Computed values

HSE06 hybrid DFT run on CaMg2Ir [Cmcm], In substituting for Mg, 1 in 16 finished: mean density of states in a window of roughly ±0.4 eV centred on EF = 0.358 states/eV per atom
HSE06@PBE run on monoclinic Ga4Se3S [Cm], 2D form, 1-layer slab (remark: doubtful) finished: electron affinity (EA) = 3.46 eV
MACE-MPA-0 (machine-learned potential) run on CdSbO2Cl [P21/m], (010) surface, 8.0 Å film finished: E_surf = 0.35 J m-2
SOGGA run on NaYO2 [C2/c], neutral Na-on-Y antisite (site 2 of 2), 32-atom cell, from the pure elements (remark: doubtful: it includes the strain energy of another functional's geometry) finished: formation enthalpy = 8.83 eV
r2SCAN meta-GGA run on rhombohedral Y2TeS [R3m], substitutional Se impurity at the Te site, 1 of 13 replaced finished: cell parameter a = 4.022 Å, c-axis length = 21.28 Å, ⟨dNN⟩ (dopant site, 6-fold coordination) = 3.043 Å, relative change in volume per atom = -0.629 %
DFT (PBEsol) run on monoclinic yttrium scandium indium nitride (Y2ScInN4) [C2/m], substitutional Sn impurity at the In site, 1 of 4 replaced finished: substitutional energy = 0.61 eV
rVV10 run on monoclinic titanium manganese telluride (Ti2MnTe6) [C2/m] finished: formation energy = -0.47 eV per atom
OFR2 run on C11b Cr2Al [I4/mmm], Ga substituting for Al, 1 in 9 (remark: doubtful: the average over energy may be far from the value at the Fermi level itself, and can even change the other way) finished: mean density of states in a window of roughly ±0.4 eV centred on EF = 0.761 states/eV per atom
N12 run on tetragonal ZrTiPd2Cu2In2 [P-4m2], substitutional Nb impurity at the Zr site, 1 of 4 replaced finished: substitutional energy = 1.17 eV
HLE16 run on trigonal dimagnesium silicate [P-3m1], substitutional Fe impurity at the Si site, 1 of 6 replaced finished: net spin magnetization integrated over the cell = 4.001 μ_B, largest atomic spin magnetic moment = 3.442 μ_B
HSE06 hybrid DFT run on tetragonal Cs2MoOBr5 [I4mm], (1 0 0)-oriented surface, 11.2-Å-thick slab finished: E_surf = 0.08 J m-2
mTASK run on half-Heusler TiPtGe [F-43m], substitutional Re impurity at the Ge site, 1 of 8 replaced finished: computed maximum bandgap in the neighbourhood of the Fermi energy = 0.287 eV, computed occupied-unoccupied gap = 0.000 eV
PBEsol+DMFT run on cubic intermetallic Mn2FeGa [Fm-3m] finished: largest lasting magnetic moment of any d shell in the paramagnetic regime = 2.142 μ_B, max. d-shell μ_inst = 2.748 μ_B
DFT (PBEsol) run on TiTa2B4 [Immm], W substituting for Ta, 1 in 10 finished: mean density of states in a window of roughly ±0.4 eV centred on EF = 0.216 states/eV per atom
DFT-LDA run on Al3As2Sb [P63mc] finished: effective mass of electrons = 0.10 m0
r2SCAN meta-GGA run on rhombohedral intermetallic SrIrZnSn [R3m], substitutional Sb impurity at the Sn site, 1 of 8 replaced finished: mean density of states in a window of roughly ±0.4 eV centred on EF = 0.398 states/eV per atom
r2SCAN meta-GGA run on rhombohedral magnesium vanadium nitride (MgVN2) [R-3m] finished: computed E_gap = 0.00 eV
DFT (PBEsol) run on Mg11MnB4N12 [Amm2], far pair finished: computed occupied-unoccupied gap = 0.193 eV, computed maximum bandgap in the neighbourhood of the Fermi energy = 0.408 eV
HSE06 hybrid DFT run on tetragonal strontium molybdenum nickel phosphide (SrMoNiP2) [I-4m2] (remark: doubtful: it includes the strain energy of another functional's geometry) finished: formation energy = -0.82 eV per atom
r²SCAN+SOC run on rhombohedral hafnium gallium carbide (Hf2GaC) [R-3m] finished: computed E_gap = 0.00 eV
optB86b-vdW run on francium tungsten bromide (Fr2WBr6), (111) surface slab, thickness t ≈ 12 Å (ordered-cell indices), I substitution at the outermost Br sites finished: mean density of states in a window of roughly ±0.2 eV centred on EF = 1.202 states/eV per atom
DFT-LDA run on ZrTiCu [P4/nmm], (100) surface, 7.6 Å film finished: vacuum work function = 3.83 eV
vdW-DF3-opt2 run on cubic intermetallic Nb3Ir [Pm-3n], substitutional Bi impurity at the Ir site, 1 of 8 replaced finished: substitutional energy = 2.44 eV
evGW0@r²SCAN run on Ruddlesden–Popper Sr3Ti2O7 [I4/mmm] finished: computed maximum bandgap in the neighbourhood of the Fermi energy = 3.815 eV, computed occupied-unoccupied gap = 3.815 eV [observed: band gap = 3.2 eV (layered perovskite)]
B3LYP run on monoclinic CaCu3Si2Ge2O12 [C2/m] finished: Hill shear modulus = 152.2 GPa, VRH-averaged elastic modulus E = 376.2 GPa, largest atomic spin magnetic moment = 0.726 μ_B, mixing energy relative to CaCu3Ge4O12 and CaCu3Si4O12 in the Im-3 structure = 8.281 meV/atom, Poisson's ratio (Hill) = 0.236, longitudinal acoustic velocity (polycrystalline average) = 8.786 km/s
HSE06 hybrid DFT run on trigonal uranium vanadium oxide (UV2O6) [P-31m] (remark: doubtful) finished: mean density of states in a window of roughly ±0.4 eV centred on EF = 0.277 states/eV per atom, spin polarisation in the vicinity of the Fermi level = 100 %
r2SCAN meta-GGA run on tetragonal intermetallic Ti2TaRh3 [P4/mmm], (1 1 0)-oriented surface, 4.1-Å-thick slab finished: vacuum work function = 4.24 eV
mBEEF run on tetragonal cesium rubidium osmium oxide (CsRbOsO4) [I-4], (1 0 0)-oriented surface, 16.6-Å-thick slab finished: electron affinity (EA) = 3.38 eV
HSE06 hybrid DFT run on orthorhombic BeGeN2 [Pna21], (1 0 0)-oriented surface, 10.3-Å-thick slab finished: computed minimum direct band gap = 2.721 eV [observed: bulk BeGeN2 (Pmc21): band gap = 4.9 eV (powder, diffuse reflectance)]
optB88-vdW run on monoclinic Pt3S4Te2 [C2/m], neutral Te vacancy, pure-element reservoirs, 27-atom supercell finished: formation enthalpy = 1.85 eV
DD-r²SCANH run on triclinic strontium copper bismuth selenide (SrCuBiSe3) [P-1], neutral Se vacancy (5-fold site), 36-site supercell finished: computed maximum bandgap in the neighbourhood of the Fermi energy = 1.427 eV, computed occupied-unoccupied gap = 1.427 eV
HSE06 hybrid DFT run on cubic ReSTe [F-43m], substitutional Cu impurity at the Re site, 6.25% Cu-doped finished: computed maximum bandgap in the neighbourhood of the Fermi energy = 0.254 eV, computed occupied-unoccupied gap = 0.000 eV